DFT results

At the r2SCAN level, Mn5Au (#65) shows a volume of 15.3 Å³/atom.

According to r2SCAN, ZrAuCuIn (#216) has a volume of 18.0 Å³/atom.

According to PET-OMat-S (machine-learned potential), Mn2IrCo2PdGa2 (#115) (-1.2% equibiaxial strain in (001)) has a volume of 13.0 Å³/atom.

According to PBEsol, TlCuSnTe3 (P21/m) has a volume of 28.9 Å³/atom.

According to PET-OMat-S (machine-learned potential), ordered In0.4Ga0.6Sb (#8) has a volume of 32.5 Å³/atom.

At the HSE06 level, Ba3SrSi2O8 (#38) shows a volume of 13.5 Å³/atom.

At the r²SCAN+D3(BJ) level, LuInS3 (#36) shows a volume of 24.8 Å³/atom.

At the r²SCAN+D3(BJ) level, TaNO2F6 (C2/m) (remark: doubtful) shows a volume of 13.3 Å³/atom.

At the r²SCAN+rVV10 level, ZrNb2WC4 (R3m) shows a volume of 11.3 Å³/atom.

At the BLYP level, ordered Sn0.5Ge0.5 (#51) shows a volume of 32.5 Å³/atom.

At the GAM level, Cs2SiH6 (#225) shows a volume of 18.3 Å³/atom.

According to HSE06, PtRh4 (#87) has a volume of 13.8 Å³/atom.

At the MS1 level, Cd2Al2SiGeO8F2 (#5) shows a volume of 11.1 Å³/atom.

According to PBEsol, Ru2Cu7Al3 (#119) (+3% equibiaxial strain in (001)) has a volume of 12.4 Å³/atom.

According to PET-OMAD-S (machine-learned potential), V6C3N (#146) has a volume of 9.8 Å³/atom.

At the PBEsol level, AuTaS3 (#63) (pressurized to 8 GPa) shows a volume of 16.7 Å³/atom.

According to PBEsol, Pt2AuAl (#123) has a volume of 15.0 Å³/atom.

According to PBEsol, TiAg (#141) has a volume of 16.6 Å³/atom. In the lab, TiAg (P4/mmm) shows a volume of 17.17 Å³/atom (diffraction).

According to PET-OMAD-S (machine-learned potential), AgCu2GaS4 (#31) has a volume of 18.8 Å³/atom.

At the PBEsol level, Zr4RuAlC2 (#187) (pressurized to 8 GPa) shows a volume of 15.3 Å³/atom.

According to optPBE-vdW, S (#139) has a volume of 23.6 Å³/atom. In experiments on S (Fddd), the volume is 25.76 Å³/atom (298 K, diffraction).

At the vdW-DF2 level, NaLiPb2Cl6 (#146) shows a volume of 28.0 Å³/atom.

According to PBEsol, MgFe2Pd9 (I4/mmm) has a volume of 14.3 Å³/atom.

According to SevenNet-l3i5 (machine-learned potential), FeCuSi (#63) (pressurized to 8 GPa) has a volume of 11.3 Å³/atom.